Calculations on Pt2Au2Cu3 intermetallic in P-1 with r²SCAN yield a cell parameter a of 2.793 angstrom, a lattice parameter b of 6.032 angstrom, a cell length c of 6.716 angstrom, a crystallographic density D_x of 16.01 g/cm3, a ⟨d_NN⟩ of 2.616 angstrom and a separation of the closest pair of atoms of 2.593 angstrom.
With r²SCAN, we obtain for Ag at the Ru position (Ag_Ru) (site 3 of 5) in Ru3Rh intermetallic in P-6m2 (Ag doping level: 11.1%) a cell parameter a of 2.713 angstrom, a cell length c of 26.09 angstrom, an average distance from the dopant site to its 12 nearest neighbors of 2.803 angstrom and a ΔV_atom/V_atom of 2.266 %.
Calculations on LaCu5 intermetallic in F-43m with r²SCAN yield a cell parameter a of 7.142 angstrom.
With r²SCAN, we obtain for vanadium at the Ti position in ZrTiPd2Cu2Al2 in P-4m2 (1/4 substitution) a cell parameter a of 4.359 angstrom, a cell length c of 6.293 angstrom, an average distance from the dopant site to its 8 nearest neighbors of 2.579 angstrom and a ΔV_atom/V_atom of -0.547 %.
With r²SCAN, we obtain for Pd2PtSn2 intermetallic in Cmc21 a cell parameter a of 4.274 angstrom, a lattice parameter b of 14.63 angstrom, a cell length c of 5.740 angstrom, a crystallographic density D_x of 11.95 g/cm3, a ⟨d_NN⟩ of 2.704 angstrom and a separation of the closest pair of atoms of 2.681 angstrom.
Calculations on Ge at the P position (Ge_P) in Al2PBi in I-42d (1/8 substitution) with r²SCAN yield a cell parameter a of 5.906 angstrom, a cell length c of 11.85 angstrom, an average distance from the dopant site to its 4 nearest neighbors of 2.480 angstrom and a ΔV_atom/V_atom of 0.999 %.
Calculations on the calcium zirconium iridium silicide CaZrIr4Si4 in P4/mmm with r²SCAN yield a cell parameter a of 4.024 angstrom and a cell length c of 9.898 angstrom.
With HSE, we obtain for Mg substituting for W in CaWO4 in I41/a (1 in 8) a cell parameter a of 5.287 angstrom, a cell length c of 11.45 angstrom, an average distance from the dopant site to its 4 nearest neighbors of 1.985 angstrom and a ΔV_atom/V_atom of 1.311 %.
With r²SCAN, we obtain for CaCuAl in I4/mmm a cell parameter a of 4.344 angstrom and a cell length c of 13.74 angstrom.
Calculations on Cd at the Ga position (Cd_Ga) in MnFeNiGa intermetallic in F-43m (1/8 substitution) with r²SCAN yield a cell parameter a of 5.754 angstrom, an average distance from the dopant site to its 8 nearest neighbors of 2.579 angstrom and a ΔV_atom/V_atom of 1.915 %.
With r²SCAN, we obtain for YIrSn intermetallic in Pnma a cell parameter a of 6.996 angstrom, a lattice parameter b of 4.551 angstrom and a cell length c of 7.992 angstrom. As measured, YIrSn (Pnma) has a = 6.936, b = 4.516, c = 7.968 Å (Guinier powder X-ray diffraction, on the paper's own axes).
Calculations on Ti5Pt4Pd in P4/mmm with r²SCAN yield a cell parameter a of 2.806 angstrom, a cell length c of 19.39 angstrom, a crystallographic density D_x of 12.25 g/cm3, a ⟨d_NN⟩ of 2.770 angstrom and a separation of the closest pair of atoms of 2.763 angstrom.
With r²SCAN, we obtain for F at the S position (F_S) (site 1 of 2) in barium strontium sulfide BaSr2S3 in Immm (1/15 substitution) a cell parameter a of 4.338 angstrom, a lattice parameter b of 6.103 angstrom, a cell length c of 13.12 angstrom, an average distance from the dopant site to its 6 nearest neighbors of 3.112 angstrom and a ΔV_atom/V_atom of -1.821 %.
Calculations on Si at the S position (Si_S) in platinum sulfide PtS in P42/m (Si doping level: 12.5%) with HSE yield a cell parameter a of 6.396 angstrom, a cell length c of 6.732 angstrom, an average distance from the dopant site to its 4 nearest neighbors of 2.363 angstrom and a ΔV_atom/V_atom of 0.732 %.
Calculations on Ta6PtSn intermetallic in Pm-3 with r²SCAN yield a cell parameter a of 5.235 angstrom.
Calculations on Rh at the Si position (Rh_Si) in cubic perovskite SrSiO3 (1/8 substitution) with r²SCAN yield a cell parameter a of 3.696 angstrom, an average distance from the dopant site to its 6 nearest neighbors of 1.974 angstrom and a ΔV_atom/V_atom of 3.158 %.
Calculations on Co at the Cu position (Co_Cu) (site 2 of 2) in enargite-type Cu3PSe4 (1/12 substitution) with r²SCAN yield a cell parameter a of 7.663 angstrom, a lattice parameter b of 6.654 angstrom, a cell length c of 6.399 angstrom, an average distance from the dopant site to its 4 nearest neighbors of 2.375 angstrom and a ΔV_atom/V_atom of -0.035 %.
Calculations on In substituting for Au in La2AuGe in P4/mmm (1 in 8) with GGA-PBEsol yield a cell parameter a of 3.653 angstrom, a cell length c of 7.666 angstrom, an average distance from the dopant site to its 8 nearest neighbors of 3.333 angstrom and a ΔV_atom/V_atom of 1.027 %.
With r²SCAN, we obtain for Na at the Hf position (Na_Hf) in hexagonal HfB2 (1/8 substitution) a cell parameter a of 3.135 angstrom, a cell length c of 3.506 angstrom, an average distance from the dopant site to its 12 nearest neighbors of 2.535 angstrom and a ΔV_atom/V_atom of 0.703 %.
With r²SCAN, we obtain for P at the As position (P_As) in hafnium rhodium arsenide HfRhAs in Pnma (1/8 substitution) a cell parameter a of 6.563 angstrom, a lattice parameter b of 3.883 angstrom, a cell length c of 7.547 angstrom, an average distance from the dopant site to its 9 nearest neighbors of 2.597 angstrom and a ΔV_atom/V_atom of -0.903 %.
With r²SCAN, we obtain for Hf4Al2S in P-1 a cell parameter a of 3.447 angstrom, a lattice parameter b of 6.063 angstrom, a cell length c of 6.996 angstrom, a crystallographic density D_x of 9.931 g/cm3, a ⟨d_NN⟩ of 2.498 angstrom and a mean nearest-neighbor distance d_NN(Al) of 2.539 angstrom.
With r²SCAN, we obtain for Co2AgSn4 in C2/m (remark: doubtful: the k-mesh, or the interpolation on it, may be too coarse) a cell parameter a of 7.256 angstrom and a lattice parameter b of 4.164 angstrom.
With r²SCAN, we obtain for O at the S position (O_S) (site 2 of 2) in Y4GaAsS2 in P2/m (1/8 substitution) a cell parameter a of 7.007 angstrom, a lattice parameter b of 3.925 angstrom, a cell length c of 7.019 angstrom, an average distance from the dopant site to its 6 nearest neighbors of 2.687 angstrom and a ΔV_atom/V_atom of -2.200 %.
With r²SCAN, we obtain for Y3PdIn2Al3 intermetallic in P31m a cell parameter a of 7.169 angstrom and a cell length c of 4.431 angstrom.